Ge (P43212), -0.5% biaxial strain in the (001) plane by PBEsol → computed band-gap energy 0.43 eV
GeC2N4 (Pn-3m) by HSE12s → computed band-gap energy 5.73 eV
tetragonal YC2, +3.6% shear strain between [100] and [001] by HSE06 → computed band-gap energy 0.00 eV; vs measured: unstrained YC2 (I4/mmm): band gap = 0 eV (a metal, no gap)
Bi2Pd3Se2 (#12), +0.75% uniaxial strain along [001] by vdW-DF → computed band-gap energy 0.00 eV; vs measured: unstrained Bi2Pd3Se2 (C2/m): band gap = 0 eV (a metal, no gap)
GeSn10C3 (#160) by SOGGA → computed band-gap energy 0.00 eV
C6H6In2F2O4 (#2) by HSE06+D3 → computed band-gap energy 4.50 eV
Cu4Ni (#84), at 4 GPa by PBEsol → computed band-gap energy 0.00 eV; vs measured: Cu0.8Ni0.2 (alloy) at ambient pressure: band gap = 0 eV (metallic, no gap)
Rb2Na3Br5 (C2/m), +1% uniaxial strain along [001] by HSE06 → computed band-gap energy 5.19 eV
TiZrSe2Te2 (#164) by HSE06+D3(BJ) → computed band-gap energy 0.00 eV
MnZr3Sc3Sb2 (#189), at 2 GPa by vdW-DF2 → computed band-gap energy 0.00 eV
BaOCl (#12) by PBEsol → computed band-gap energy 2.31 eV
scheelite-type WBaO4 (#88), -3.6% uniaxial strain along [001] by HSE06 → computed band-gap energy 6.31 eV
Cu4ScSb2 (#136) by PBEsol → computed band-gap energy 0.00 eV
As2S3 (#11), on the lattice of Sb2S3 by HSE06+D3(BJ) → computed band-gap energy 1.02 eV; vs measured: unstrained As2S3 (phase not stated): band gap = 2.44 eV
Cd4PbSSe4 (#160) by HSE06 → computed band-gap energy 0.51 eV
KFr3Br4 (#65), -1.5% uniaxial strain along [010] by PBEsol → computed band-gap energy 3.72 eV
SnMg2S2Te (#156) by HSE03 → computed band-gap energy 0.80 eV
SrSbVO5 (#2) by HSE06 → computed band-gap energy 3.52 eV
Mn4WTa5 (#123), at 6 GPa by r2SCAN → computed band-gap energy 0.00 eV
Hg6Pb2Se4Te3S (#42), on the lattice of Pb2Cd6Se4Te3S by HSE06 → computed band-gap energy 0.85 eV
SnGa3Ag2Zr2 (#69) by HISS → computed band-gap energy 0.00 eV
MnTe (#129) by rev-vdW-DF2 (remark: not the ground state) → computed band-gap energy 0.00 eV; vs measured: MnTe (NiAs type, P63/mmc): optical gap = 1.3 eV (approximate value)
ZrTi2WC4 (C2/m) by PBEsol+DMFT → computed band-gap energy 0.00 eV
C2N2 (Pbca), at 1 GPa by LDA → computed band-gap energy 4.55 eV